PbCl2 (Fm-3m), -3% uniaxial strain along [110]; GW (G₀W₀@PBEsol); theoretical direct band gap 5.024 eV [measured: unstrained PbCl2 (orthorhombic, Pnma): band gap = 4.86 eV (5 K, from n=1 and n=2 excitons, assumed hydrogenic, exciton series)]
PbSb2Te4 (I-4m2); GGA-PBEsol; volume per atom 33.3 Å3/atom
NbAs (I4_1md); PET-MAD-S 1.6 (machine-learned potential); compression modulus 155 GPa [measured: bulk modulus = 180 GPa (tetragonal, high-pressure XRD)]
Fe3MnN (P4/mmm), +6.75% shear strain between [001] and [110]; PW91; net magnetic moment μ 1.87 Bohr magnetons per atom
YRu3Si2 (P6/mmm); PET-OMAD-S (machine-learned potential); volume per atom 15.7 Å3/atom
SnSi5C6 (P3m1); PET-OMat-S (machine-learned potential); compression modulus 183 GPa
Pb2ScSbO6 (P4/mmm); MACE-MPA-0 (machine-learned potential); minimum optical phonon frequency ω_min at the Γ point (imaginary modes negative) -133.6 cm⁻¹
BeCd2S2Se (P3m1); GGA-PBE; volume per atom 23.1 Å3/atom